DFT results

Within PBEsol, Li2VNbO6 (Amm2, no. 38) is found to have a ρ_calc of 3.240 g/cm³, an average distance from each atom to its closest neighbor of 1.816 angstrom, a unit-cell parameter a of 5.431 angstrom, a lattice parameter b of 6.422 angstrom, a cell length c of 7.458 angstrom and a mean distance d_avg of the 5 nearest atoms from the V site of 1.817 angstrom.

Within PBE+D3(BJ), ZrSnAs2I2 (P2/m, no. 10) (+3% (100) biaxial strain) is found to have an average DOS within approximately ±0.2 eV of the Fermi level of 0.620 states/eV per atom and a mean in-plane normal stress in the tension-positive convention of 0.696 GPa.

Y2Ga2AlInN6 (P1, no. 1) ((001) plane strained biaxially by +1.6%, remaining dimensions unchanged) was studied in PBE, where its average distance from each atom to its closest neighbor equals 2.032 angstrom, its min. Ga–1NN distance equals 1.951 angstrom and its maximum distance from Ga to its first-shell neighbors equals 2.081 angstrom.

Ta5Hf3C8 (R-3m, no. 166) was studied in r2SCAN, where its cell volume per atom equals 11.6 Å³ per atom.

Within GFN1-xTB (tight binding), SnGe (P63mc) is found to have a cell volume per atom of 28.3 Å³ per atom.

wurtzite ZnO (P63mc, no. 186) was studied in LDA, where its K0 equals 168 GPa. Experimentally, ZnO (P63mc) has a bulk modulus of 144 GPa (wurtzite (B4), ultrasonic pulse technique).

Within LDA+U, Cu2CoMnO4 (I-4m2, no. 119) (+1% (001) biaxial strain) (remark: doubtful) is found to have an average DOS within approximately ±0.2 eV of the Fermi level of 0.535 states/eV per atom and a spin polarisation near the Fermi level of -37.12 %.

Within PBE, TaW2MoSe8 (P-6m2) is found to have an average DOS within approximately ±0.4 eV of the Fermi level of 0.200 states/eV per atom.

A freestanding sheet of SnGeS2 (using the SnGeSe2 cell parameters) was studied in PBE (remark: doubtful), where its ionisation energy equals 5.35 eV.

Within GLLB-SC, YAgSTe (Pmm2) (+1% biaxial strain in the (001) plane) is found to have a directionally averaged hole effective mass (harmonic mean) of 0.634 m0.

Within HSEsol, a freestanding sheet of Sn3Ge5S3Se5 (remark: doubtful) is found to have an ionisation energy of 5.15 eV.

antiperovskite La3AlC was studied in PBEsol, where its average DOS within approximately ±0.2 eV of the Fermi level equals 0.802 states/eV per atom.

zincblende GaP (F-43m, no. 216) (-1% (001) biaxial strain) was studied in PBE, where its theoretical minimum direct energy gap equals 1.646 eV. Experiment gives unstrained GaP (F-43m) a smallest direct gap of 2.78 eV (298 K, at zone centre).

1T-PtS2 was studied in optB88-vdW, where its formation energy per atom equals -0.58 eV per atom. When it is measured, the formation enthalpy is -26.4 kcal/mol (298 K).

CoAl2 (P-3m1, no. 164) (ferromagnetic) was studied in r2SCAN (remark: doubtful), where its cell volume per atom equals 13.4 Å³ per atom.

Within PBEsol, HfZr2N3 (P-3m1, no. 164) is found to have a formation energy per atom of -1.98 eV per atom.

cubic InAs (F-43m, no. 216) (under an applied pressure of 4 GPa) was studied in PBEsol, where its cell volume per atom equals 26.5 Å³ per atom. Experiment gives InAs (F-43m) at ambient pressure a volume of 27.79 Å³/atom (diffraction).

Within PBEsol, TiZr2O6 (Immm, no. 71) (under an applied pressure of 4 GPa) is found to have a unit-cell parameter a of 3.524 angstrom, a lattice parameter b of 4.955 angstrom, a cell length c of 10.44 angstrom, a ρ_calc of 5.943 g/cm³, an average distance from each atom to its closest neighbor of 2.105 angstrom and a mean distance d_avg of the 8 nearest atoms from the Ti site of 2.100 angstrom.

TiTaMo2 (Fm-3m, no. 225) was studied in MACE-MPA-0 (machine-learned potential), where its formation energy per atom equals -0.12 eV per atom.

Within PBE, Na2Nb2O3Se3 (R3) (on the lattice of Na2Nb2O3S3) is found to have a theoretical minimum direct energy gap of 0.640 eV.

ThCo2 (P6/mmm, no. 191) was studied in r2SCAN+rVV10, where its average band velocity magnitude at EF equals 1.490 10⁵ m/s.

Cd4PTe2Br (Pmm2, no. 25) was studied in GLLB-SC, where its theoretical band gap Eg equals 0.89 eV.

HfTi2W3N6 (P3m1, no. 156) (-1% (0001) biaxial strain) was studied in PBE, where its average DOS within approximately ±0.4 eV of the Fermi level equals 0.365 states/eV per atom.

Within PBE, Cu3AsSe4 (I-42m) (+0.75% biaxial strain in the (100) plane) is found to have a cell length c of 11.28 angstrom, a ρ_calc of 5.397 g/cm³, an average distance from each atom to its closest neighbor of 2.426 angstrom, a min. Se–1NN distance of 2.411 angstrom, a maximum distance from Se to its first-shell neighbors of 2.510 angstrom and an out-of-plane strain normal to (100) of -0.942 %. In the lab, unstrained Cu3AsSe4 (I-42m) shows a = 5.57, c = 10.957 Å (298 K) and a density of 5.61 g/cm³.

Ba2TiVO6 (P4/mmm, no. 123) ([001] axis strained by +3%, remaining dimensions unchanged) was studied in SevenNet-0 (machine-learned potential), where its energy difference ΔE with respect to the unstrained lattice equals 6.501 meV/atom and its σ_uniaxial (tensile > 0) equals 4.163 GPa.

CrVO4 (P-421m, no. 113) (+1.2% (100) biaxial strain) was studied in PBE, where its average DOS within approximately ±0.4 eV of the Fermi level equals 0.380 states/eV per atom, its spin polarisation near the Fermi level equals 84.45 %, its highest spin magnetic moment among all atomic sites equals 2.336 μB, its energy difference ΔE with respect to the unstrained lattice equals 2.401 meV/atom and its mean in-plane normal stress in the tension-positive convention equals 3.297 GPa. Experiment gives unstrained CrVO4 (CrVO4 type, Cmcm) an ordered moment of 2.1 μB (for Cr, neutron diffraction).

Within PBEsol, LiLu4InS8 (F-43m, no. 216) is found to have a ρ_calc of 5.545 g/cm³, an average distance from each atom to its closest neighbor of 2.512 angstrom, a unit-cell parameter a of 10.89 angstrom and a mean distance d_avg of the 4 nearest atoms from the In site of 2.487 angstrom.

Within PBE, rutile SnO2 is found to have a theoretical minimum direct energy gap of 1.064 eV. As measured, SnO2 (P42/mnm) has a band gap of 3.7 eV (rutile, 0 K).

Within SevenNet-l3i5 (machine-learned potential), cubic SrTiO3 is found to have a VRH shear modulus G of 99.72 GPa, a modulus of elasticity (Hill average) of 249.1 GPa, a stiffness matrix element C11 of 300.5 GPa, a stiffness matrix element C12 of 97.94 GPa, a stiffness matrix element C44 of 98.69 GPa and a ν_VRH of 0.249. As measured, it has a shear modulus of 116.8 GPa, a Young's modulus of 285 GPa, a C11 of 311.6 GPa (cubic perovskite, single crystal, 295 K, resonant ultrasound spectroscopy), a C12 of 102.7 GPa (cubic, single crystal, 298 K), a C44 of 124 GPa (single crystal) and a Poisson's ratio of 0.23.

Pd3PtGe2Ga2 (Pm, no. 6) was studied in RPBE, where its density of states at the Fermi energy equals 0.262 states/eV per atom.

V2Al5 (P4/mbm, no. 127) ((001) plane strained biaxially by +1%, remaining dimensions unchanged) was studied in PET-MAD-S 1.6 (machine-learned potential), where its energy difference ΔE with respect to the unstrained lattice equals 2.812 meV/atom and its mean in-plane normal stress in the tension-positive convention equals 2.853 GPa.

Zn3Ru2 (P4132) was studied in LDA (remark: doubtful: it includes the strain energy of another functional's geometry), where its formation energy per atom equals -0.06 eV per atom.